With r2SCAN meta-GGA, we obtain for PbCdSn₂Se₄ (P2/m) a ρ of 6.760 g/cm³, an average nearest-neighbor distance ⟨dNN⟩ of 2.960 Å, an a of 7.315 Å, a length of lattice vector b of 4.232 Å, a unit-cell parameter c of 7.347 Å and a lattice angle β of the conventional cell of 109.5 degrees.

Calculations on Hf₄CO (Pmmm) with HSE06 hybrid DFT yield a density of electronic states g(E) within roughly 0.4 eV on either side of the Fermi level of 0.332 states/eV per atom.

With HSE06 hybrid DFT, we obtain for Ag2CdSiSe2Te2 (Fmm2) a calculated band gap of 0.90 eV.

Calculations on Sc₂Rh₄PbAl (P4/mmm) with PBEsol+SOC yield a density of electronic states g(E) within roughly 0.2 eV on either side of the Fermi level of 0.316 states/eV per atom.

Calculations on W₂CoAg (Pmm2) with optB88-vdW (remark: doubtful: it includes the strain energy of another functional's geometry) yield a formation enthalpy of 0.48 eV/atom.

With DFT (PBEsol), we obtain for Nb₄AlGeC₂ (P-6m2) a C33 of 284.2 GPa, a C44 of 159.8 GPa, a VRH Poisson's ratio of 0.263, a polycrystalline longitudinal elastic wave velocity vl of 6.825 km/s, a S-wave velocity of the polycrystalline material of 3.870 km/s and a ΘD (elastic) of 529.1 K.

With DFT (PBEsol), we obtain for Hf4ZrMn5 (P4/mmm) (spins ferromagnetic) a volume per atom of 15.3 Å³/atom.

With DFT-LDA, we obtain for FeIr₆Cu (P4/mmm) (on the lattice of FePt6Cu) a net magnetic moment μ of 0.00 μ_B/atom.

With PET-MAD-S 1.6 (machine-learned potential), we obtain for Cd₃MgS₂Te₂ (Pmm2) a G_VRH of 15.84 GPa, a polycrystalline Young's modulus (Hill) of 42.68 GPa, a VRH Poisson's ratio of 0.347, a polycrystalline longitudinal elastic wave velocity vl of 3.750 km/s, a S-wave velocity of the polycrystalline material of 1.814 km/s and a ΘD (elastic) of 196.8 K.

Calculations on Co₂Fe₂PtNi₃ (I4mm) with r2SCAN meta-GGA yield a min. optical phonon freq. at Γ (imag. as negative) of -41.53 1/cm.

With r²SCAN+D3(BJ), we obtain for In₂GaTe₂S (P4mm) (at 4 GPa) a volume per atom of 25.8 Å³/atom.

With EAM (force field), we obtain for Co₂Ag₃Ni₃ (Amm2) a volume per atom of 13.6 Å³/atom.

Calculations on IrZrTe₄ (P2/m) with r2SCAN meta-GGA yield a density of electronic states g(E) within roughly 0.2 eV on either side of the Fermi level of 0.413 states/eV per atom.

With EAM (force field), we obtain for TiCu₃ (Pm-3m) (remark: without LO-TO splitting) a highest phonon wavenumber at q = 0 (without LO–TO splitting) of 294 1/cm.

Calculations on TaSi₇C₃Ge₅ (R3m) with PET-MAD-S 1.6 (machine-learned potential) (remark: without LO-TO splitting) yield a highest phonon wavenumber at q = 0 (without LO–TO splitting) of 760 1/cm.

Calculations on Hf₈FeCoZn₂ (I4/mmm) with DFT (PBEsol) yield a density of electronic states g(E) within roughly 0.4 eV on either side of the Fermi level of 0.755 states/eV per atom, an electron spin polarization in an energy window around EF of -4.95 %, a G_VRH of 59.66 GPa, a polycrystalline Young's modulus (Hill) of 155.4 GPa, a C11 of 201.6 GPa and a C12 of 97.15 GPa.

With AM05, we obtain for RhCu₃ (I4/mmm) (+3.6% shear strain between [100] and [001]) a density of electronic states g(E) within roughly 0.2 eV on either side of the Fermi level of 0.700 states/eV per atom and an average electron speed at the Fermi level of 2.166 10⁵ m/s.

Calculations on Cd₆S₅Te (R3) (+1% uniaxial strain along [1-100]) with DFT (PBEsol) yield a hole eff. mass (directional harmonic avg.) of 0.320 m_0, a strain energy per atom of 0.305 meV/atom and a stress along the uniaxial loading direction (positive for tension) of 0.461 GPa.

Measurements on LaNi5 (P6/mmm) find a volume of 14.46 Å³/atom (diffraction). With r2SCAN meta-GGA, we obtain for CaCu5-type LaNi5 (P6/mmm) a volume per atom of 14.0 Å³/atom.

With r²SCAN+SOC, we obtain for MnCu₃Zn₄ (P4/mmm) a net magnetic moment μ of 0.40 μ_B/atom.

With SCAN+rVV10, we obtain for AgS₂TaO₇ (Cmcm) (-0.8% biaxial strain in the (100) plane) a calculated Eg (direct) of 2.487 eV.

Calculations on delta-Pd₂Al₃ with BLYP yield a calculated band gap of 0.00 eV.

Calculations on MoP2 (C2/m) with PET-OMat-S (machine-learned potential) yield a volume per atom of 14.7 Å³/atom.

Calculations on Cs₄Ag₂AsBi (Amm2) with DFT (PBEsol) yield a hole eff. mass (directional harmonic avg.) of 1.093 m_0.

Calculations on LiS (P63/mmc) (+4.5% biaxial strain in the (0001) plane) with r2SCAN meta-GGA yield a volume per atom of 17.7 Å³/atom.

With MVS, we obtain for CsKCa₂P₂ (P4mm) (remark: doubtful) an electron effective mass m* of 0.36 m_0.

Calculations on La2CoAg (P21/m) with DFT (PBEsol) yield a volume per atom of 24.1 Å³/atom.

Calculations on PS₃F (Pc) (+3.6% biaxial strain in the (100) plane) with HSE06+D3 yield an electron effective mass m* of 1.53 m_0.

With r2SCAN meta-GGA, we obtain for Mg₂SiSe₄ (Fd-3m) a calculated band gap of 0.58 eV.

With HSE12s+SOC, we obtain for CoAu₃Al₄ (P-3m1) a density of electronic states g(E) within roughly 0.2 eV on either side of the Fermi level of 0.362 states/eV per atom.

Calculations on TiScO₃ (Pm-3m) with SCAN yield a calculated band gap of 0.00 eV.

With DFT (PBEsol), we obtain for Mn₂IrNi₃Ga₂ (P-4m2) a C11 of 267.2 GPa, a C12 of 120.2 GPa, a C13 of 184.2 GPa, a C33 of 241.0 GPa, a C44 of 119.6 GPa and a VRH Poisson's ratio of 0.333.